Calculated properties

[rev-vdW-DF2] Hf2S2Se6TiZr in #8: cell volume per atom = 23.5 Å3/atom
[SevenNet-l3i5 (machine-learned potential)] O3SiZn in #155, (0001) biaxial strain, ε = +1%: cell volume per atom = 9.4 Å3/atom [experimental value: unstrained O3SiZn (C2/c): volume = 11.05 Å³/atom (diffraction)]
[rev-vdW-DF2] ordered ZrSe0.25Te1.75 in #156: cell volume per atom = 29.8 Å3/atom
[GFN1-xTB (tight binding)] zinc blende Si0.5Ge0.5: cell volume per atom = 23.1 Å3/atom
[DFT (PBEsol)] GeMgO3 in #155: cell volume per atom = 9.7 Å3/atom [experimental value: GeMgO3 (C2/c): volume = 10.88 Å³/atom (293 K, diffraction)]
[DFT-LDA] ordered HfS0.25Se1.75 in #156, (0001) biaxial strain, ε = +1%: cell volume per atom = 23.3 Å3/atom
[vdW-DF-cx] ordered In0.5Ga0.5S in #187: cell volume per atom = 23.9 Å3/atom
[DFT-LDA] γ-CuTi in #129, (001) biaxial strain, ε = +2.25%: cell volume per atom = 13.7 Å3/atom [experimental value: unstrained CuTi (P4/nmm): volume = 14.22 Å³/atom (diffraction)]
[PET-OMAD-S (machine-learned potential)] In4AlAs5 in Cm, +3% uniaxial strain along [010]: cell volume per atom = 27.4 Å3/atom
[DFT (PBE)] CdPb3SeTe3 in #47, -2.4% uniaxial deformation along [010]: cell volume per atom = 32.1 Å3/atom
[revPBE+D3(BJ)] RbTlO in P4/nmm (remark: doubtful: it relaxed to a cell whose proportions differ from the given one's by over 8%): cell volume per atom = 32.1 Å3/atom
[PET-OMat-S (machine-learned potential)] AlGa5N6 in #146, -0.5% uniaxial deformation along [0001]: cell volume per atom = 11.5 Å3/atom
[DFT (PBEsol)] HfTiGe2 in Pmma: cell volume per atom = 17.0 Å3/atom
[DFT (PBE)] Co3GeSi2Ti3 in #189, pressure: 3 GPa: cell volume per atom = 13.0 Å3/atom
[DFT-LDA] LiMgSn in #216, +3% uniaxial deformation along [111]: cell volume per atom = 21.3 Å3/atom
[PBE+D3(BJ)] monoclinic NbTe2 in #12, pressure: 3 GPa: cell volume per atom = 23.8 Å3/atom [experimental value: NbTe2 (C2/m) at ambient pressure: volume = 26.20 Å³/atom (diffraction)]